Compound & Symmetry & Case & Functional & Result & measured \\
\hline
Co2PtPd & Pmmm & - & DFT (PBE) & lattice constant a 2.678 Å; lattice constant b 3.732 Å; lattice constant c 5.364 Å; density 12.99 g/cm³; mean distance to the nearest neighbour 2.650 Å; shortest distance between two atoms 2.641 Å & - \\
Ta2Se8I & I422 & - & DFT (PBEsol) & lattice constant a 9.418 Å; lattice constant c 12.75 Å & a = 9.532, c = 12.761 Å \\
Al3As2Sb & Imm2 & - & DFT (PBEsol) & lattice constant a 4.132 Å; lattice constant b 12.38 Å; lattice constant c 5.832 Å; density 3.923 g/cm³; mean distance to the nearest neighbour 2.492 Å; shortest distance between two atoms 2.465 Å & - \\
ordered Ge1.5Si1.5N4 & P-6 & - & DFT (PBEsol) & lattice constant a 7.864 Å; lattice constant c 3.006 Å & - \\
InCrO3 & R3c & nickel atom occupying a chromium lattice site (Ni_Cr), site fraction 1/8 & DFT (PBEsol) & lattice constant a 5.253 Å; lattice constant c 13.60 Å; mean distance from the doped site to its 6 nearest neighbours 2.060 Å; change in volume per atom -0.344 % & - \\
LaN3O6 & R3m & - & DFT (PBEsol) & lattice constant a 10.32 Å; lattice constant c 4.279 Å & - \\
C54 TiGe2 & - & - & DFT (PBEsol) & lattice constant a 4.994 Å; lattice constant b 8.525 Å; lattice constant c 8.739 Å; density 6.896 g/cm³; mean distance to the nearest neighbour 2.611 Å; shortest distance between two atoms 2.611 Å & a = 8.618, b = 5.037, c = 8.796 Å (powder XRD, on the paper's own axes), density 6.69 g/cm³ (TiSi2 type, X-ray) \\
ordered Mg0.5Zn0.5O & P-6m2 & - & r2SCAN meta-GGA & lattice constant a 3.472 Å; lattice constant c 4.276 Å; density 4.527 g/cm³; mean distance to the nearest neighbour 2.004 Å; shortest distance between two atoms 2.004 Å & - \\